| Formula | Space group | Case | Method | Remark | Result | lab value |
|---|---|---|---|---|---|---|
| ordered Cd0.125Hg0.5Zn0.375Te | Cm | Au at the Hg position (site 1 of 4), 1 in 12 | DFT-HSE06 | - | theoretical widest band gap in the vicinity of the Fermi level 0.504 eV; theoretical HOMO-LUMO energy gap ΔE_HL 0.000 eV | - |
| LaNi2SbN | Cmcm | (100) face, 7.5 Å film | DFT-r2SCAN | - | near-Fermi-level density of states (DOS, window half-width ≈ 0.2 eV) 0.642 states/eV per atom | - |
| Cu3Nb2O8 | P-1 | Cl substituting for O (site 3 of 4), 6.25% Cl | HISS | not the ground state; doubtful | theoretical widest band gap in the vicinity of the Fermi level 0.801 eV | Cu3Nb2O8 (P-1): band gap = 2.5 eV (film, 145 nm, 295 K, UV-vis absorption edge) |
| CoAuAgSn2 | P3m1 | (11-20) face, 6.5 Å film | DFT-HSE06 | - | theoretical band-gap energy 0.00 eV | - |
| ordered Sb2S0.5Te2.5 | Cm | - | SevenNet-0+D3(BJ) (machine-learned potential) | - | compression modulus 41 GPa | - |
| AuGaBrI3 | P1 | - | r2SCAN+D3(BJ) | - | average volume per atom 37.0 A^3/atom | - |
| W3Cr2N5 | P-6m2 | Ti at the W position (site 2 of 2), 1 in 12 | DFT (LDA) | - | near-Fermi-level density of states (DOS, window half-width ≈ 0.4 eV) 0.643 states/eV per atom | - |
| L10 NbIr | - | Sc at the Ir position, 1 in 16 | HISS | - | near-Fermi-level density of states (DOS, window half-width ≈ 0.4 eV) 0.514 states/eV per atom | - |